First-principles data

[r²SCAN] VMo2Tc in No. 225: average volume per atom = 14.7 Å3/atom
[HSE06+D3] ZnGa4Se5 in No. 164: average volume per atom = 23.5 Å3/atom
[r²SCAN] Mg2NiZn in No. 225: average volume per atom = 15.2 Å3/atom
[r²SCAN] Ta2Mo4C3N3 in Imm2: average volume per atom = 10.4 Å3/atom
[r²SCAN] CuTaW2Te6 in No. 36: average volume per atom = 24.9 Å3/atom
[r²SCAN] Zr2Nb2In in P4/mmm: average volume per atom = 20.7 Å3/atom
[r²SCAN+rVV10] TlPrTe2 in No. 166: average volume per atom = 36.5 Å3/atom
[r²SCAN] BiNbO4 in No. 15: average volume per atom = 13.2 Å3/atom [expt.: BiNbO4 (P-1): volume 13.55 Å³/atom (diffraction)]
[r²SCAN] NiPtP4 in No. 14: average volume per atom = 14.6 Å3/atom
[r²SCAN+rVV10] Li3LuAt6 in No. 5: average volume per atom = 37.3 Å3/atom
[r²SCAN] NiAgAl2 in No. 225: average volume per atom = 13.8 Å3/atom
[r²SCAN] Ta2N in No. 164: average volume per atom = 13.3 Å3/atom
[r²SCAN+rVV10] BeCd2ZnAs8 in No. 21: average volume per atom = 22.0 Å3/atom
[HSE06+D3] ThOsSe2S in No. 62: average volume per atom = 19.8 Å3/atom
[r²SCAN] CaMgZr3C2O3 in No. 160: average volume per atom = 12.4 Å3/atom
[PBEsol] Mg4RhAu6Ga6 in No. 229: average volume per atom = 16.9 Å3/atom
[r²SCAN] BaSrHgSn in Amm2: average volume per atom = 37.3 Å3/atom
[r²SCAN+rVV10] W4As2Se11 in No. 143: average volume per atom = 24.9 Å3/atom
[r²SCAN] YBiGaSbO7 in No. 46: average volume per atom = 12.6 Å3/atom
[r²SCAN] V2MoRu in No. 225: average volume per atom = 13.8 Å3/atom
[r²SCAN] Al2SeO6 in P-31m: average volume per atom = 8.5 Å3/atom
[r²SCAN+U] V2SiO4 in No. 227: average volume per atom = 10.0 Å3/atom
[r²SCAN] L10 PdCd: average volume per atom = 16.9 Å3/atom [expt.: volume 16.64 Å³/atom (diffraction)]
[r²SCAN+rVV10] KGaTe2 in No. 5: average volume per atom = 35.0 Å3/atom